First-principles data

When Al3Ir (R-3m, No. 166) is calculated with r2SCAN meta-GGA, the density of states within about 0.2 eV of the Fermi energy is 0.371 states/eV per atom.

When an isolated sheet of ordered Sc2S1.5Se1.5 is calculated with DFT (PBE), the electron affinity (EA) is 4.99 eV.

When Ga4In4S3Se5 (P3m1, No. 156) (+6.75% shear strain between [1-100] and [0001]) is calculated with PBE+D3(BJ) (remark: doubtful: the cell's symmetry or starting geometry may have kept it from a lower structure), the calculated VBM–CBM gap is 0.58 eV.

When Ge2IrPt (Pmn21, No. 31) (at 9 GPa) is calculated with r2SCAN meta-GGA, the maximum distance from Ir to its first-shell neighbors is 3.031 Å and the volume change is -4.329 %.

When BSb (F-43m, No. 216) is calculated with PET-OMat-S (machine-learned potential), the volume is 18.3 A^3/atom.

When Sb2Te3 (R-3m, No. 166) (+1.5% biaxial strain in the (0001) plane) is calculated with PET-MAD-S 1.6+D3(BJ) (machine-learned potential) (remark: without LO-TO splitting), the highest optical phonon frequency at Γ is 174 cm-1. As measured, unstrained Sb2Te3 (rhombohedral, R-3m) has a highest zone-centre phonon of 165 cm⁻¹ (Raman spectroscopy).

We ran LDA (VWN) on Bi2SnSr (I4/mmm, No. 139) and found that its density of states within about 0.2 eV of the Fermi energy is 0.598 states/eV per atom.

We ran AM05 on cubic CaHfO3 and found that its volume is 13.5 A^3/atom.